formula  space group  system  method  remark  result  measured
In$_{5}$P$_{3}$AsSb  No. 8  neutral In interstitial, 30-atom supercell, referenced to the pure elements  optB88-vdW  doubtful: it includes the strain energy of another functional's geometry  formation energy 2.19 eV  -
CaBaF$_{2}$Cl$_{2}$  No. 99  -  HSE06@PBE  -  computed widest gap in the density of states around E$_{F}$ 6.449 eV; computed occupied-unoccupied gap 6.449 eV  -
AlGaPSb  No. 160  Ge-on-Sb substitution, doped with 14.3% germanium  DFT (PBE)  -  average DOS within approximately ±0.4 eV of the Fermi level 0.121 states/eV per atom  -
titanium dioxide-II(0 1 0)  No. 60  slab thickness = 11.0 Å  hybrid DFT (HSE06)  -  computed energy gap 4.11 eV  TiO2 (Pbcn): band gap 3.18 eV (powder, nanostructure, valence-loss EELS and UV-VIS diffuse reflectance)
Cd3CoSe4  Amm2  -  optB88-vdW  doubtful: the gap is so narrow that the bands may be inverted  harmonic average of the effective mass of holes over crystal directions 1.147 m_e  -
indium nitride  -  neutral N interstitial, 36 atoms/cell  DFT (PBEsol)  doubtful: the moment doesn't fit the electron count, so bands are partly filled on this k-mesh  net spin magnetisation per cell 1.519 μB; largest atomic spin magnetic moment 0.434 μB  -
In$_{5}$P$_{3}$Bi$_{2}$(1 0 0)  No. 119  slab thickness = 8.8 Å  MACE-MPA-0 (machine-learned potential)  -  E$_{surf}$ 0.35 J/m^2  -
PtSeS  No. 14  -  hybrid DFT (HSE06)  -  computed energy gap 1.86 eV  -